Simulation summary

## CdO [Fm-3m]
LAK results
zone-center TO phonon frequency: 245 cm^-1
lab value: zone-centre TO phonon = 32.5 meV

## layered Cs3Sb2I9
HSE06 hybrid DFT results
computed energy band gap: 2.00 eV
lab value: band gap = 2.05 eV (layered perovskite)

## CsSnI3 [No. 62]
DFT (PBEsol) results
remark: it relaxed far from the starting structure
average volume per atom: 45.0 Å3/atom
lab value: volume = 43.59 Å³/atom (300 K, diffraction)

## matlockite-type BaClF [P4/nmm]
BLYP results
average volume per atom: 25.1 Å3/atom
lab value: volume = 23.25 Å³/atom (diffraction)

## Bi2Ge3O9 [No. 176]
B3LYP results
computed energy band gap: 4.98 eV

## rock-salt LaP
BLYP results
formation enthalpy: -1.68 eV atom⁻¹
lab value: formation enthalpy = -72.2 kcal/mol (NaCl type)

## LiSn2As2 [No. 166]
B3LYP results
formation enthalpy: -0.22 eV atom⁻¹

## spinel CdCr2S4 [Fd-3m]
PBE+D3 results
remark: D3 may have made this false; of the electrons alone, at long wavelengths
real part of the refractive index: 3.20
birefringence: 0.000
lab value: refractive index = 2.84 (polycrystal, at 10000 nm, hot-pressed)

## Eu2ZnGe2OS6 [No. 113], r2SCAN-optimized structure
PBE0 results
computed energy band gap: 2.59 eV
lab value: band gap = 2.35 eV (powder, diffuse reflectance)

## wurtzite AlN [P63mc]
r2SCAN0 results
single-crystal elastic constant C33: 400 GPa
single-crystal elastic constant C44: 130 GPa
single-crystal elastic constant C66: 141 GPa
lab value: C33 = 395 GPa (wurtzite), C44 = 118 GPa (hexagonal, single crystal, 298 K), C66 = 131 GPa (single crystal, ultrasonic pulse-echo)

## CsCuZrS3 [No. 63], r2SCAN-optimized structure
r2SCAN0 results
computed lowest direct bandgap: 2.39 eV
lab value: band gap = 1.42 eV (diffuse reflectance)

## VMoO5 [No. 85]
SCAN results
average volume per atom: 13.1 Å3/atom
lab value: volume = 13.30 Å³/atom (diffraction)

## L12 Zr3Al
DFT-LDA results
Zr spin moment: 0.00 μ_B

## Ag2MoO4 [Fd-3m]
DFT (PBEsol) results
remark: of the electrons alone, at long wavelengths
real part of the refractive index: 2.38
birefringence: 0.000

## half-Heusler ErPdBi
vdW-DF3-opt2 results
average volume per atom: 24.3 Å3/atom

## trippkeite (CuAs2O4)
DFT (PBEsol) results
formation enthalpy: -1.02 eV atom⁻¹

## colquiriite-type LiSrAlF6
r2SCAN+D4 results
computed energy band gap: 8.40 eV
lab value: optical gap = 10.4 eV (optical absorption edge)

## Rb2TeI6 [Fm-3m]
optB88-vdW results
average volume per atom: 43.7 Å3/atom

## zinc-blende CdTe [No. 216], geometry optimized at the r²SCAN-D4 level
r2SCAN meta-GGA results
optical dielectric constant: 7.50
lab value: electronic permittivity = 7.18 (zincblende)

## rock-salt LiI
SCAN results
average volume per atom: 27.0 Å3/atom
lab value: volume = 27.00 Å³/atom (diffraction)

## hexagonal HfB2
revPBE+D3 results
bulk elastic modulus: 263 GPa
lab value: bulk modulus = 210 GPa (298 K, derived from measured Young's and shear moduli; common value for TiB2, ZrB2 and HfB2)

## zinc-blende AgI
DFT (PBE) results
optical dielectric constant: 5.12
lab value: electronic permittivity = 4.9 (zincblende)

## BaMn2Sb2 [No. 139]
r2SCAN+D4 results
longitudinal wave velocity vl: 3.47 km s⁻¹
transverse acoustic velocity: 1.94 km s⁻¹
ΘD: 210 K
lab value: Debye temperature = 202 K (tetragonal ThCr2Si2-type, calorimetric, heat capacity)

## tetragonal Ta5Si3
DFT (PBE) results
length of lattice vector a: 6.555 angstrom
length of lattice vector c: 11.933 angstrom
lab value: a = 6.516, c = 11.873 Å (experimental value quoted from Jiang and Junru 1988)

## Na3Li(SO4)2·6H2O [No. 161]
r2SCAN0 results
computed lowest direct bandgap: 8.28 eV

## BN [F-43m]
SCAN results
single-crystal elastic constant C33: 830 GPa
single-crystal elastic constant C44: 470 GPa
single-crystal elastic constant C66: 470 GPa
lab value: C44 = 480 GPa (cubic)

## CsSc(SeO3)2 [No. 62]
r2SCAN+rVV10 results
average volume per atom: 16.7 Å3/atom
lab value: volume = 17.12 Å³/atom (298 K, diffraction)

## CsErZnSe3 [No. 63]
revPBE results
length of lattice vector a: 4.208 angstrom
b lattice parameter: 16.691 angstrom
length of lattice vector c: 11.061 angstrom
lab value: a = 4.117, b = 15.816, c = 10.857 Å (153 K, diffraction, on the paper's own axes)

## CaMg2Bi2 [P-3m1], on the r2SCAN+rVV10 structure
r2SCANh results
computed energy band gap: 1.46 eV

## LiN3 [No. 12]
revPBE results
average volume per atom: 12.3 Å3/atom

## tetragonal ZnF2
r2SCAN+rVV10 results
remark: the highest polar mode's
zone-center TO phonon frequency: 401 cm^-1

## zinc-blende CuI
DFT-LDA results
formation enthalpy: -0.11 eV atom⁻¹
lab value: formation enthalpy = -16.26 kcal/mol, or -0.3526 eV/atom (from solid iodine)